First-principles data

Crystal & Space group & System & Method & Result & measured \\
\hline
Al3 As1 In3 P3 Sb2 & P31m, #157 & - & PET-OMat-S (machine-learned potential) & formation enthalpy -0.21 eV per atom & - \\
Ag6 Si1 Zn1 & Pmm2, #25 & - & PBE & density of states within about 0.4 eV of the Fermi energy 0.280 states/eV per atom & - \\
Hf1 S4 V1 & - & two-dimensional crystal & PBE & net magnetization 0.17 μB per atom & - \\
SrBiO2Cl & Cmcm & (100) surface, 8.5 Å film & r2SCAN & specific surface energy 1.02 J/m2 & - \\
Al2 Ga1 N1 P2(100) surface & Imm2, #44 & film 5.4 angstroms in thickness & AM05 & ionization potential (IP) 4.91 eV & - \\
ordered MgSn0.5Si0.5N2(100) surface & I-4, #82 & film 11.8 angstroms in thickness & PBE & specific surface energy 2.77 J/m2 & - \\
BaHCl & - & (100) film, about 9 Å thick, with Ca for the outermost Ba & LAK & conduction band minimum below the vacuum level 1.83 eV & - \\
B1 Fe2 & I4/mcm, #140 & - & PBEsol & density of states within about 0.4 eV of the Fermi energy 0.867 states/eV per atom; DOS spin polarization near E_F -6.25 %; highest spin magnetic moment among all atomic sites 1.651 μB & ordered moment 1.9 μB (tetragonal CuAl2-type, for Fe) \\
W3AlMo2N6 & Cm & neutral Mo vacancy (site 2 of 2), 36-atom cell, from the pure elements & MACE-MPA-0 (machine-learned potential) & energy of formation 0.41 eV & - \\
ordered Zr0.5Ti0.5O2(010) surface & P2_1/m, #11 & film 7.7 angstroms in thickness & PBE+U & calculated band-gap energy 4.01 eV & bulk Zr0.5Ti0.5O2 (alloy, Pbcn): band gap 3.65 eV (diffuse reflectance at room temperature) \\
B4N3P & R-3m & sheet, 2 layers & r2SCAN+D3(BJ) & average nearest-neighbor distance ⟨d_NN⟩ 1.509 angstrom; geometric thickness (center to center of the outermost atoms) 5.517 angstrom; mean layer spacing 3.588 angstrom & - \\
Ag1 Bi1 O2(010) surface & C2/m, #12 & film 8.8 angstroms in thickness & HSE06 & ionization potential (IP) 5.21 eV & - \\